## AuIrS2 (space group R-3m)
DFT (r2SCAN) results
formation energy per atom: -0.44 eV atom⁻¹

## Eu6STe5 (space group C2/m)
hybrid DFT (HSE06) results
remark: doubtful: it includes the strain energy of another functional's geometry
formation energy per atom: -1.93 eV atom⁻¹

## Cd2SiGeP2Bi2 (space group No. 5)
DFT (r2SCAN) results
formation energy per atom: 0.05 eV atom⁻¹

## Hf3W2 (space group R-3m)
PET-OMAD-S (machine-learned potential) results
formation energy per atom: 0.06 eV atom⁻¹

## gallium(II) sulfide (GaS) (space group No. 160)
r²SCAN+D3(BJ) results
formation energy per atom: -0.82 eV atom⁻¹
lab value: GaS (P63/mmc): formation enthalpy -210 kJ/mol (298 K)

## FeSnSi (space group No. 139)
AM05 results
remark: doubtful: it includes the strain energy of another functional's geometry
formation energy per atom: -0.19 eV atom⁻¹

## Na2Li2SrP2 (space group R-3m)
DFT (LDA) results
formation energy per atom: -0.74 eV atom⁻¹

## Ga3AlAsSbP2 (space group No. 25)
PET-MAD-S 1.6 (machine-learned potential) results
formation energy per atom: -0.43 eV atom⁻¹

## CdSn3Se4 (space group No. 221)
DFT-PBEsol results
formation energy per atom: -0.44 eV atom⁻¹

## InGa3P3Bi (space group No. 160)
DFT (r2SCAN) results
formation energy per atom: -0.26 eV atom⁻¹

## LiGeP2 (space group No. 122)
hybrid DFT (HSE06) results
formation energy per atom: -0.01 eV atom⁻¹

## In2B2P3As (space group No. 115)
DFT-PBEsol results
formation energy per atom: 0.08 eV atom⁻¹

## Mo4Pt3Ag (space group No. 35)
vdW-DF-cx results
remark: doubtful: it includes the strain energy of another functional's geometry
formation energy per atom: -0.12 eV atom⁻¹

## Pd2CuAl3 (space group No. 123)
PET-OMat-S (machine-learned potential) results
formation energy per atom: -0.65 eV atom⁻¹

## ordered In0.2Al0.8Sb (space group No. 8)
DFT-PBEsol results
formation energy per atom: -0.11 eV atom⁻¹

## NaAu3TiS4 (space group No. 215)
DFT-PBEsol results
formation energy per atom: -0.61 eV atom⁻¹

## FrLi3S2 (space group No. 164)
BLYP+D4+SOC results
formation energy per atom: -1.26 eV atom⁻¹

## YPd2As2 (space group No. 164)
PET-OMat-S (machine-learned potential) results
formation energy per atom: -0.79 eV atom⁻¹

## In2BAs2Sb (space group No. 44)
DFT-PBEsol results
formation energy per atom: 0.05 eV atom⁻¹

## Cs2SF4Cl2 (space group I4/m)
mBEEF results
formation energy per atom: -1.88 eV atom⁻¹

## TaRh5 (space group No. 189)
N12 results
formation energy per atom: -0.35 eV atom⁻¹

## Hf2TiSe4Te2 (space group P3m1)
HSE06+D3(BJ) results
formation energy per atom: -1.27 eV atom⁻¹

## AgRhCuSi (space group No. 216)
DFT (r2SCAN) results
formation energy per atom: -0.08 eV atom⁻¹

## LaCu2Al (space group No. 166)
vdW-DF2 results
formation energy per atom: -0.39 eV atom⁻¹

## BaRhIrGa2 (space group No. 119)
DFT-PBEsol results
formation energy per atom: -0.55 eV atom⁻¹

## NaHgSbO4 (space group No. 82)
hybrid DFT (HSE06) results
remark: doubtful: it relaxed to a cell whose proportions differ from the given one's by over 8%
formation energy per atom: -1.03 eV atom⁻¹

## Y2SbO2 (space group No. 139)
DFT-PBEsol results
formation energy per atom: -2.79 eV atom⁻¹

## Sr2Ag3In (space group No. 8)
hybrid DFT (HSE06) results
remark: doubtful: it includes the strain energy of another functional's geometry
formation energy per atom: -0.31 eV atom⁻¹

## Ti3Rh5 (space group P4/mmm)
hybrid DFT (HSE06) results
formation energy per atom: -0.85 eV atom⁻¹

## NbVW2 (space group No. 225)
hybrid DFT (HSE06) results
formation energy per atom: -0.02 eV atom⁻¹

## KLaTi2O6 (space group No. 44)
BEEF-vdW results
formation energy per atom: -3.07 eV atom⁻¹

## Ta2NbGe2 (space group No. 127)
DFT-PBEsol results
formation energy per atom: -0.39 eV atom⁻¹